PBEsol predicts that Ni substituting for Mn in Li3MnO2F2 (space group Cmmm) (1 in 4) has a lattice constant a of 5.675 Å, a lattice constant b of 8.671 Å, a lattice constant c of 2.775 Å, a mean distance from the doped site to its 4 nearest neighbours of 1.880 Å and a change in volume per atom of -1.268 %.
r2SCAN gives Al on the Sn site (Al_Sn) in ilmenite-type SnMgO3 (space group R-3) (25% Al) a lattice constant a of 5.182 Å, a lattice constant c of 14.02 Å, a mean distance from the doped site to its 6 nearest neighbours of 1.942 Å and a change in volume per atom of -3.723 %.
r2SCAN gives S on the Br site (S_Br) in rock-salt RbBr (25% S) a lattice constant a of 6.881 Å, a mean distance from the doped site to its 6 nearest neighbours of 3.441 Å and a change in volume per atom of -1.970 %.
r2SCAN predicts that Sc on the Zr site (Sc_Zr) in Nb2ZrCN2 (space group C2/m) (1 in 5) has a lattice constant a of 5.518 Å, a lattice constant b of 9.498 Å, a lattice constant c of 3.189 Å, a mean distance from the doped site to its 6 nearest neighbours of 2.251 Å and a change in volume per atom of -0.596 %.
PBEsol predicts that In5GaN6 (space group P-4m2) has a lattice constant a of 3.462 Å, a lattice constant c of 14.78 Å, a density of 6.823 g/cm³, a mean distance to the nearest neighbour of 2.113 Å and a mean distance from Ga to its 4 nearest neighbours of 1.998 Å.
PBE gives CoVSi (space group Pnma) a lattice constant a of 5.959 Å, a lattice constant b of 3.551 Å, a lattice constant c of 6.826 Å, a density of 6.344 g/cm³, a mean distance to the nearest neighbour of 2.334 Å and a shortest distance between two atoms of 2.244 Å. Experiment gives it a = 5.954, b = 3.596, c = 6.856 Å (293 K, diffraction, on the paper's own axes).
PBE gives Al3NiCoAg (space group P3m1) a lattice constant a of 4.185 Å, a lattice constant c of 5.304 Å, a density of 6.325 g/cm³, a mean distance to the nearest neighbour of 2.490 Å and a shortest distance between two atoms of 2.417 Å.
r2SCAN gives Ti3CN2 (space group P-1) a lattice constant a of 4.259 Å, a lattice constant b of 5.223 Å and a lattice constant c of 6.029 Å.